Simulation summary

Q: What does PET-MAD-S 1.6 (machine-learned potential) give for ordered Ta0.25Nb0.75C (Pm-3m, No. 221)?
A: The volume is 11 Å³/atom.

Task: estimate the SevenNet-0 (machine-learned potential) result for WMo2Si6 (C222, No. 21).
Answer: volume 14 Å³/atom

Q: What does DFT-LDA give for Ti2CTe2 (I4/mmm, No. 139)?
A: The volume is 21 Å³/atom.

Q: What does PET-MAD-S 1.6+D3(BJ) (machine-learned potential) give for ordered Hf0.25Zr0.75SnS4 (P2/m, No. 10)?
A: The volume is 23 Å³/atom.

Task: estimate the DFT (PBEsol) result for ordered ScIn0.5Ga0.5Al2O6 (P1, No. 1).
Answer: volume 11 Å³/atom

Task: estimate the MACE-MPA-0 (machine-learned potential) result for Hf7TaC5 (Cm).
Answer: volume 15 Å³/atom

Task: estimate the PBE+D3(BJ) result for BiSb3Se3Te3 (Cm, No. 8).
Answer: volume 29 Å³/atom

Q: What does r2SCAN meta-GGA give for ordered Hf0.5Zr0.5O2 (I-4m2, No. 119)?
A: The volume is 14 Å³/atom.

Q: What does DFT (PBE) give for NiAs-type CrSb (P63/mmc)?
A: The volume is 20 Å³/atom.
In the lab, it shows a volume of 19.88 Å³/atom (diffraction).

Q: What does DFT-LDA give for ordered Cd0.25Zn0.75Te (Pm, No. 6)?
A: The volume is 29 Å³/atom.

Task: estimate the DFT (PBE) result for NiAg (P-6m2).
Answer: volume 14 Å³/atom

Q: What does PET-OMat-S (machine-learned potential) give for CsZnBr3 (P63/mmc, No. 194)?
A: The volume is 34 Å³/atom.

Task: estimate the PET-MAD-S 1.6 (machine-learned potential) result for rock-salt ScSb (Fm-3m).
Answer: volume 26 Å³/atom
Experiment gives it a volume of 25.14 Å³/atom (diffraction).

Q: What does PET-MAD-S 1.6 (machine-learned potential) give for In4AsPN2 (P-42m, No. 111)?
A: The volume is 21 Å³/atom.

Q: What does MACE-MPA-0+D3(BJ) (machine-learned potential) give for ordered In0.8Al0.1Ga0.1Sb (Cm, No. 8)?
A: The volume is 33 Å³/atom.

Task: estimate the PBE+D3 result for InAl2GaAsPSb2 (Cm).
Answer: volume 27 Å³/atom